{"compound": "Sr3Mg2As4", "space_group": "C2/m", "method": "PBEsol", "elastic Debye temperature [K]": 290.5}
{"compound": "Ir-Zn compound Ir₃Zn", "space_group": "P4/mmm", "method": "HSE06", "elastic Debye temperature [K]": 381.4}
{"compound": "Zr-Ti-Au-Al compound Zr₃TiAu₄Al₄", "space_group": "C2/m", "method": "EAM (force field)", "remark": "doubtful: it relaxed to a cell whose proportions differ from the given one's by over 8%", "elastic Debye temperature [K]": 206.0}
{"compound": "Mg-Au-Zn compound MgAuZn₂", "space_group": "I4̄m2", "method": "PBEsol", "elastic Debye temperature [K]": 226.2}
{"compound": "TiY₃N₄ (titanium yttrium nitride)", "space_group": "Pm", "method": "HSE06", "elastic Debye temperature [K]": 438.9}
{"compound": "InGa₂Te₂ (indium gallium telluride)", "space_group": "R3m", "method": "r2SCAN", "elastic Debye temperature [K]": 211.4}
{"compound": "La-Ti-Zn compound LaTi₂Zn", "space_group": "P4mm", "method": "HSE06", "elastic Debye temperature [K]": 322.5}
{"compound": "Rb4RhO4", "space_group": "C2/m", "method": "PBEsol", "elastic Debye temperature [K]": 216.9}
{"compound": "GeSi5", "space_group": "Cmc21", "method": "PET-OMAD-S (machine-learned potential)", "elastic Debye temperature [K]": 468.2}
{"compound": "Mg2Rh3In", "space_group": "Cmmm", "method": "HSE12s", "elastic Debye temperature [K]": 405.3}
{"compound": "Ti₃Sb (titanium antimonide)", "space_group": "Cmcm", "method": "PBEsol", "elastic Debye temperature [K]": 282.5, "expt.": "Ti3Sb (Pm-3n): Debye temperature = 251 K (polycrystal, calorimetric, T³ term of the low-temperature heat capacity)"}
{"compound": "Ti₃Te (titanium telluride)", "space_group": "Cmcm", "method": "PBEsol", "elastic Debye temperature [K]": 325.8}